Task: estimate the LDA result for Cu substituting for Ag (next to 12 Ag) in LiAg7 (Fm-3m) (1 in 28).
Answer: ΔE_sub 0.28 eV

Task: estimate the EAM (force field) result for the (10-10) surface of Al2Cu (P-3m1) (5.0 Å film).
Answer: E_surf 1.24 J m⁻²

Task: estimate the GGA-PBEsol result for rock-salt KCl(001) surface (Fm3̄m) (slab thickness = 12.5 Å).
Answer: ionization potential (IP) 6.25 eV
In the lab, KCl (Fm-3m) shows an ionisation energy of 8.6 eV (slow-electron absorption).

Task: estimate the PBE+D3(BJ) result for an ultrathin sheet of ordered Zr₀.₅Ti₀.₅SnSe₄ (P2/m) (2-layer slab).
Answer: DOS within ~0.2 eV of EF 0.237 states/eV per atom

Task: estimate the GGA-PBEsol result for ordered InAs₀.₆Sb₀.₄(100) surface (I4̄m2) (slab thickness = 8.9 Å).
Answer: E_surf 0.48 J m⁻²

Q: What does PBE+D3 give for layered hexagonal AlN(101̄0) surface (slab thickness = 5.7 Å) (remark: doubtful: it includes the strain energy of another functional's geometry)?
A: The E_surf is 2.15 J m⁻².

Task: estimate the r²SCAN result for InGa₅AsSb₅ (Cm).
Answer: mass per unit volume 5.517 g cm⁻³, average distance from each atom to its closest neighbor 2.609 angstrom, a-axis length 18.84 angstrom, unit-cell edge length b 4.337 angstrom, lattice parameter c 8.687 angstrom and conventional unit cell angle β 103.3 °

Q: What does GGA-PBE give for In₂GaAsSb₂(010) surface (Imm2) (slab thickness = 13.5 Å)?
A: The WF is 4.49 eV.